First-principles data

Ti2CGa MAX phase (P63/mmc); PBEsol; ρ(300 K) 13.5 μΩ·cm
GaP, under an applied pressure of 0.5 GPa; revPBE; calculated direct gap E_g,dir 1.507 eV [measured: GaP (F-43m) at ambient pressure: smallest direct gap 2.78 eV (E0 end point of the alloy series)]
RhPtAgAl3 (P4mm); PET-OMat-S (machine-learned potential); incompressibility 138 GPa
Al2InNAs2 (I-4m2); PBEsol; min. optical phonon freq. at Γ (imag. as negative) 53.48 cm⁻¹
auricupride (Cu3Au), under an applied pressure of 12 GPa; PBEsol; electronic DOS in a window of about ±0.2 eV centered on the Fermi energy 0.262 states/eV per atom; VRH shear modulus G 72.79 GPa; polycrystalline Young's modulus (Hill) 197.9 GPa; elastic tensor component C11 289.5 GPa; elastic tensor component C12 207.9 GPa; elastic tensor component C44 107.2 GPa [measured: Cu3Au (L1_2, Pm-3m) at ambient pressure: C11 187 GPa (single crystal, 298 K); Cu3Au (Pm-3m) at ambient pressure: C12 138.3 GPa (single crystal), C44 66.3 GPa (single crystal); Cu3Au (fcc, Fm-3m) at ambient pressure: Young's modulus 114.74 GPa (polycrystal)]
2H-SnS2 (P-3m1), -0.5% biaxial strain in the (0001) plane; LDA; calculated E_gap 0.92 eV [measured: unstrained SnS2 (hexagonal, P-3m1): band gap 2.3 eV]
TaAgPtRu (F-43m); PET-OMAD-S (machine-learned potential) (remark: without LO-TO splitting); highest phonon wavenumber at q = 0 (without LO–TO splitting) 196 cm⁻¹
KRbCl2 (P4/mmm); PBEsol; VRH shear modulus G 9.08 GPa; polycrystalline Young's modulus (Hill) 23.24 GPa; largest normal-mode wavenumber at the simulation cell's Brillouin-zone center 144.0 cm⁻¹; mixing energy relative to KCl and RbCl in the Fm-3m structure 8.232 meV per atom; ν_VRH 0.280; longitudinal sound speed in the polycrystalline material 3.470 km s⁻¹ [measured: K0.5Rb0.5Cl (alloy, rock salt, Fm-3m): shear modulus 8.34 GPa (300 K, Hill average from single-crystal constants, resonance), Poisson's ratio 0.288 (300 K, Hill average from single-crystal constants, resonance), longitudinal speed of sound 3.393 km/s (300 K, Hill average from single-crystal constants, resonance)]
Cs2SiF6 (Fm-3m); PBEsol; ν_VRH 0.332; longitudinal sound speed in the polycrystalline material 2.664 km s⁻¹; v_t (polycrystal) 1.335 km s⁻¹; Debye temperature from elastic constants 166.6 K
Cu2MoTi (P-6m2), constrained to the TiTaCu2 lattice; r2SCAN+rVV10 (remark: doubtful); mean carrier speed at the Fermi energy 2.643 10⁵ m/s
OsSe2 (Pnnm); PBE (remark: doubtful: it includes the strain energy of another functional's geometry); E_f -0.16 eV atom⁻¹ [measured: OsSe2 (Pa-3): formation enthalpy -120.1 kJ/mol, or -0.4149 eV/atom (298.15 K)]
hcp Re; LDA; mean carrier speed at the Fermi energy 5.725 10⁵ m/s
InNaO2 (R-3m); PBE+U; m_e* 0.22 m_0
CaC2-I, under uniaxial strain of +1.5% in the [110] direction; r2SCAN; cell parameter a 3.897 Å; lattice parameter c 6.400 Å; ρ 2.191 g/cc; mean distance to the closest neighbouring atom 1.694 Å; shortest Ca nearest-neighbour distance 2.573 Å; maximum first-shell Ca–neighbour separation r_max 2.849 Å [measured: unstrained CaC2 (I4/mmm): a = 3.886, c = 6.401 Å (powder, diffraction), density 2.222 g/cm³ (given as relative density)]
L12 Pt3Y (Pm-3m), +2% (001) biaxial strain, out-of-plane dimension fixed; PBEsol (remark: without LO-TO splitting); highest phonon wavenumber at q = 0 (without LO–TO splitting) 188 cm⁻¹
half-Heusler FeNbSb; PBEsol; ν_VRH 0.295; longitudinal sound speed in the polycrystalline material 5.844 km s⁻¹; v_t (polycrystal) 3.149 km s⁻¹; Debye temperature from elastic constants 407.0 K [measured: Debye temperature 375 K (polycrystal, calorimetric, C/T vs T² fit below 11 K)]
hcp Li (P63/mmc), -3% uniaxial strain along [0001]; r2SCAN; electronic DOS in a window of about ±0.2 eV centered on the Fermi energy 0.447 states/eV per atom; mean carrier speed at the Fermi energy 8.393 10⁵ m/s; direction-averaged ω_p 6.747 eV; Drude plasma frequency for light polarized in the basal plane 6.620 eV; ω_p ∥ c 6.994 eV; ⟨ρλ⟩ (orientational average) 9.912 10⁻¹⁶ Ω m² [measured: unstrained Li (Im-3m): plasma energy 6.4 eV (Drude fit to optical data), plasma energy 6.4 eV (by fitting optical data)]
MgGeN2 (P3m1), biaxial ε_∥ = -0.8%, (0001) plane; PBEsol; cell parameter a 3.183 Å; lattice parameter c 5.390 Å; ρ 4.386 g/cc; mean distance to the closest neighbouring atom 1.869 Å; shortest Mg nearest-neighbour distance 1.979 Å; maximum first-shell Mg–neighbour separation r_max 2.146 Å [measured: unstrained MgGeN2 (Pna21): density 4.41 g/cm³ (X-ray density, X-ray powder diffraction)]
AuCuIn (F-43m); PBEsol; min. optical phonon freq. at Γ (imag. as negative) 115.0 cm⁻¹
NbHfN2 (P-6m2); r2SCAN; E_f -1.54 eV atom⁻¹
ReC2 (P6_3/mmc), constrained to the ReB2 lattice; PET-OMAD-S (machine-learned potential) (remark: without LO-TO splitting); highest phonon wavenumber at q = 0 (without LO–TO splitting) 574 cm⁻¹
rock-salt LuS (Fm-3m); PBE; E_f -1.81 eV atom⁻¹ [measured: formation enthalpy -416.6 kJ/mol (powder, 298 K, Knudsen effusion mass spectrometry with Gibbs-Duhem integration)]
α-Ta2C; PBE; electronic DOS in a window of about ±0.2 eV centered on the Fermi energy 0.230 states/eV per atom
AlB2-type HfB2, under an applied pressure of 5 GPa; r2SCAN; V/N 9.7 Å^3/atom [measured: HfB2 (P6/mmm) at ambient pressure: volume 9.90 Å³/atom (diffraction)]